DFT results

Crystal  Space group  System  Method  Remark  Highest-frequency Γ mode without LO–TO splitting [cm-1]  measured
ordered FeAl1.5Ga0.5  C2  (001) biaxial strain, ε = -0.5%  GGA-PBEsol  without LO-TO splitting  487  -
ZrTa2GaC2  P63mc  -  MACE-MPA-0 (machine-learned potential)  without LO-TO splitting  575  -
ordered Ga0.625Al0.375Te0.125Se0.875  P3m1  -2.25% biaxial strain in (0001), no Poisson relaxation  HSE06+D3(BJ)  without LO-TO splitting  485  -
Hf2SnGeO8  Cmm2  -  GGA-PBEsol  without LO-TO splitting  780  -
rhombohedral CsGeBr3  R3m  -  GGA-PBEsol  without LO-TO splitting  95  highest zone-centre phonon 160 cm⁻¹ (powder, unpolarised Raman)
TiAs2S6  R3  (0001) biaxial strain, ε = +1.5%  DFT-LDA  without LO-TO splitting  385  -
Cs2RbPF6  Fm-3m  -  GGA-PBEsol  without LO-TO splitting  470  -
Rb2SnH6  P-3m1  with the lattice vectors of K2SnH6  GGA-PBEsol  without LO-TO splitting  1587  -
D022 Pd3In  -  at 5 GPa  HSE  without LO-TO splitting  215  -
ordered W0.75Mo0.25S1.25Se0.75  P3m1  +0.8% uniaxial strain parallel to [11-20]  r2SCAN+D3(BJ)  without LO-TO splitting  465  -
Al6Si5  R-3c  -  GGA-PBEsol  without LO-TO splitting  433  -
Ti5Al2  C2/m  at 12 GPa  GGA-PBEsol  without LO-TO splitting  368  -
ordered Mo0.25W0.75  Immm  -  EAM (force field)  without LO-TO splitting  257  -
In2Ga2N3Sb  R3m  at 8 GPa  PET-OMat-S (machine-learned potential)  without LO-TO splitting  624  -
GeSiC  Imm2  -1.5% uniaxial strain parallel to [100]  PET-OMAD-S (machine-learned potential)  without LO-TO splitting  711  -
LiBaSb  P-6m2  -  AM05  without LO-TO splitting  345  -
MnPd7  Fm-3m  on the lattice of MnFe7  MACE-MPA-0 (machine-learned potential)  without LO-TO splitting  439  -
BiVO4  I41/a  with the lattice vectors of YVO4  HSE  without LO-TO splitting  890  unstrained BiVO4 (C2/c): highest zone-centre phonon 831 cm⁻¹ (295 K, Raman scattering)
Pd3Zn  Pm-3m  -  HSE  without LO-TO splitting  218  -
L12 NbIr3  -  +3% axial strain along [111] at fixed cross-section  r²SCAN  without LO-TO splitting  173  -
TaSe2  R-3m  -0.75% uniaxial strain parallel to [11-20]  r2SCAN+D3(BJ)  without LO-TO splitting  270  -
In2SeS  P3m1  -  MACE-MPA-0+D3(BJ) (machine-learned potential)  without LO-TO splitting  272  -
PbFCl-type LaSeF  P4/nmm  -  GGA-PBEsol  without LO-TO splitting  290  -
cubic ZnSe  -  +1.5% uniaxial strain parallel to [110]  r²SCAN  without LO-TO splitting  204  unstrained ZnSe (zincblende, F-43m): highest zone-centre phonon 207 cm⁻¹ (Raman scattering)
InLaAg2  Fm-3m  -  GGA-PBEsol  without LO-TO splitting  135  -
BaPbSO6  P312  -  PET-MAD-S 1.6 (machine-learned potential)  without LO-TO splitting  707  -
Cs2LuAgBr6  Fm-3m  -  r²SCAN  without LO-TO splitting  187  -
Y8Si5C  I-4  (001) biaxial strain, ε = +2.4%  GGA-PBEsol  without LO-TO splitting  329  -
ordered SnSe0.5S0.5  C2/m  -  r²SCAN  without LO-TO splitting  191  -
WRu4Al3  I4/mmm  -1.5% uniaxial strain along [100]  r²SCAN  without LO-TO splitting  376  -
hexagonal MnCoGe  -  -  PET-OMat-S (machine-learned potential)  without LO-TO splitting  285  -
ZnTeO4  P2/c  (010) biaxial strain, ε = +1.2%  GGA-PBEsol  without LO-TO splitting  738  -